DFT results

Y3Sc2AlN6 (No. 8), phosphorus substitutional on nitrogen (next to 2 Al and 4 Y), x_P = 4.17% by hybrid DFT (HSE06) => calculated maximum bandgap in the neighbourhood of the Fermi energy 1.291 eV, calculated energy of the lowest unoccupied state relative to the highest occupied state 1.291 eV
calcium dicarbide-III, germanium substitutional on carbon (4-fold site), sublattice concentration 1/48 by hybrid DFT (HSE06) => calculated maximum bandgap in the neighbourhood of the Fermi energy 2.121 eV, calculated energy of the lowest unoccupied state relative to the highest occupied state 2.121 eV
Fe3Nb3SO11 (No. 1), well-separated dopants by hybrid DFT (HSE06) (remark: not the ground state) => calculated maximum bandgap in the neighbourhood of the Fermi energy 1.687 eV, calculated energy of the lowest unoccupied state relative to the highest occupied state 1.687 eV, largest atomic spin magnetic moment 4.141 Bohr magnetons
Ruddlesden–Popper Sr3Ti2O7 (No. 139), iridium substitutional on strontium (9-fold site), sublattice concentration 1/12 by hybrid DFT (HSE06) => calculated maximum bandgap in the neighbourhood of the Fermi energy 2.337 eV, calculated energy of the lowest unoccupied state relative to the highest occupied state 2.337 eV, net magnetic moment of the simulation cell (spin only) 1 Bohr magnetons, largest atomic spin magnetic moment 0.567 Bohr magnetons [experiment: undoped Sr3Ti2O7 (I4/mmm): band gap = 3.14 eV (powder, UV-visible diffuse reflectance)]